First-principles data

We ran HSE06 on SrNiCu2Ga4 (space group R-3m) and found that its calculated bandgap is 0.00 eV.
We ran HISS on K2PdTe2 (space group Immm) and found that its calculated bandgap is 1.09 eV.
We ran HSE06 on MgZn3Ga2P2N8 (space group P1) and found that its calculated bandgap is 3.73 eV.
When a (100)-oriented surface of Sr2CuGaO3S (space group P4/nmm) (9.6 Å thick film) is calculated with HSE06, the calculated bandgap is 1.12 eV. As measured, bulk Sr2CuGaO3S (P4/nmm) has a band gap of 2.43 eV (powder, diffuse reflectance).
When CaY2Cu (space group P4/mmm) is calculated with HSEsol+SOC, the calculated bandgap is 0.00 eV.
We ran r2SCAN on In2B2PAs3 (space group Cm) (remark: doubtful: the gap is so narrow that the bands may be crossed or inverted) and found that its calculated bandgap is 0.05 eV.
We ran HISS on a (001) surface slab of Fe4Al3 (approx. thickness: 10 Å, orientation: {100} (parent cubic basis), substitution: Ga for outermost Al) and found that its calculated bandgap is 0.00 eV.
We ran HSE06 on a (001) surface slab of Cu2Al (thickness ≈ 8 Å, indexed as {0001} in the underlying hexagonal cell, Sn substituted for the outermost Al) and found that its calculated bandgap is 0.00 eV.